Task: estimate the HSE result for Gd₆Cs₂N₂Te₇ [C2/m, monoclinic].
Answer: calculated Eg 1.40 eV

Q: What does r²SCAN give for GdOCl [P4/nmm, tetragonal]?
A: The calculated Eg is 4.44 eV.

Task: estimate the r²SCAN result for beta-Ga₂Se₃.
Answer: calculated Eg 1.62 eV
Experiment gives it a band gap of 1.98 eV (β, 300 K, indirect, optical absorption).

Task: estimate the r²SCAN result for Zn₃Ta [Pm-3m, cubic].
Answer: calculated Eg 0.00 eV

Q: What does HSE give for Nb₂BaCs₂O₇ [C2/m, monoclinic]?
A: The calculated Eg is 3.42 eV.

Task: estimate the HSE result for Bi₄O₇ [P-1, triclinic].
Answer: calculated Eg 2.18 eV
When it is measured, the band gap is 1.82 eV (powder, UV-vis diffuse reflectance).

Q: What does HSE give for HfGa8C7 [R-3m]?
A: The calculated Eg is 0.56 eV.

Q: What does r2SCAN+rVV10 give for AlZnSbS [R3m, rhombohedral]?
A: The calculated Eg is 0.21 eV.

Task: estimate the HSE result for V₄Sr₇Te₁₂O₄₁ [P-1, triclinic].
Answer: calculated Eg 3.99 eV

Task: estimate the r2SCAN0 result for wolframite-type MgWO4 [P2/c].
Answer: calculated Eg 6.08 eV
When it is measured, the band gap is 4.06 eV (wolframite, monoclinic).

Task: estimate the r2SCANh result for AlAg₈As₇Se₁₆ [P-1, triclinic].
Answer: calculated Eg 0.95 eV

Q: What does DD-r2SCANH with spin-orbit coupling give for SnCd₂GeP₄ [I-4, tetragonal]?
A: The calculated Eg is 1.52 eV.